DFT results

matlockite (PbFCl) in P4/nmm, (1 0 0) face, t$_{film}$ = 8.1 Å by DFT (PBE) -> ionization energy 6.89 eV
romarchite (stannous oxide), two-dimensional (2D) nanosheet, 2-layer-thick film by DFT (LDA) -> ionization energy 4.80 eV [experiment: SnO (P4/nmm): ionisation energy 4.65 eV (film, p-type, measured in air, photoelectron spectroscopy in air)]
trigonal SnGeSi$_4$(11$\bar{2}$0) surface in P3m1, H-passivated thin film, t = 8.1 Å by DFT (LDA) -> ionization energy 4.77 eV
cristobalite-like germanium diselenide(1 1 0) surface in I$\bar{4}$2d, t$_{film}$ = 8.2 Å by optB86b-vdW -> ionization energy 6.13 eV
monoclinic sodium cobalt gallium oxide Na$_2$CoGaO$_4$(0 1 0) surface in C2/m, t$_{film}$ = 7.3 Å by DFT (PBEsol) -> ionization energy 3.35 eV
antimony(III) telluride (Sb$_2$Te$_3$), two-dimensional (2D) nanosheet, -0.5% in-plane biaxial strain by DFT (r2SCAN) -> ionization energy 4.91 eV
ordered In$_{0.5}$Al$_{0.5}$N, thin film exposing the (11$\bar{2}$0) face, film thickness ~8 Å, plane indexed on the ordered lattice, Sc replacing the outermost In atoms by DFT (PBE) -> ionization energy 4.04 eV
gallium(III) phosphide (GaP), (1 1 0) face, t$_{film}$ = 9.7 Å by LAK -> ionization energy 5.75 eV [experiment: ionisation energy 6.01 eV ((110) face)]
monoclinic ordered Mg$_{0.5}$Zn$_{0.5}$I$_2$ in P2/m, two-dimensional (2D) nanosheet, 2-layer-thick film by r2SCAN+rVV10 -> ionization energy 6.54 eV
cubic aluminium phosphide(1 1 0) surface, t$_{film}$ = 17.5 Å by HSE06@PBE -> ionization energy 6.18 eV
α-cristobalite SiO2 in P41212, (100) surface, 12.7 Å film by PBE0@PBE -> ionization energy 8.69 eV [experiment: SiO2 (amorphous): ionisation energy 9.4 eV]
monoclinic zinc tungstate (ZnWO$_4$) in P2/c, (0 0 1) face, t$_{film}$ = 12.3 Å by DFT (r2SCAN) -> ionization energy 8.04 eV
Cs2SnI6 in Fm-3m, (111) surface, 7.0 Å film by HSE06@PBE -> ionization energy 6.41 eV [experiment: Cs2SnI6 (Fm-3m): ionisation energy 5.94 eV (powder, 300 K, UPS)]
rhombohedral MgGeBr$_6$ in R3, two-dimensional (2D) nanosheet, layer count 1 by DFT (LDA) -> ionization energy 7.27 eV
SrCaTi2O6, (100) film, about 8 Å thick, with Se for the outermost O by r2SCAN+D3(BJ)-ATM -> ionization energy 7.05 eV
tetragonal ordered Hf$_{0.5}$Zr$_{0.5}$O$_2$(1 0 0) surface in I$\bar{4}$m2, t$_{film}$ = 6.0 Å by HSE06@PBE -> ionization energy 7.69 eV
SrMgO2 in Pnma, (001) surface, 16.3 Å film by PBE+D3(BJ) -> ionization energy 5.47 eV
monoclinic sodium bismuth oxide NaBiO$_2$(0 0 1) surface in C2/c, t$_{film}$ = 7.2 Å by DFT (PBE) -> ionization energy 4.37 eV
YLuO3 in P3m1, (11-20) surface, 5.4 Å film by revPBE -> ionization energy 3.40 eV
orthorhombic auric oxide (Au$_2$O$_3$) in Fdd2, (0 1 0) face, t$_{film}$ = 6.4 Å by PBE+D4 -> ionization energy 6.49 eV
hexagonal zinc(II) selenide(11$\bar{2}$0) surface, t$_{film}$ = 8.1 Å by DFT (PBE) -> ionization energy 5.87 eV [experiment: ZnSe (F-43m): ionisation energy 6.7 eV (approximate)]
tetragonal potassium lithium zinc sulfide KLiZnS$_2$(1 0 0) surface in I$\bar{4}$m2, t$_{film}$ = 7.8 Å by PBEsol+D3(BJ) -> ionization energy 5.43 eV
monoclinic arsenic(III) sulfide (As$_2$S$_3$) in P2$_1$/c, two-dimensional (2D) nanosheet, layer count 1 by r2SCAN+rVV10 -> ionization energy 6.04 eV
ZrSiN$_2$F$_2$, thin film exposing the (010) face, film thickness ~7 Å, plane indexed on the ordered lattice, Br replacing the outermost F atoms by PW91 -> ionization energy 5.83 eV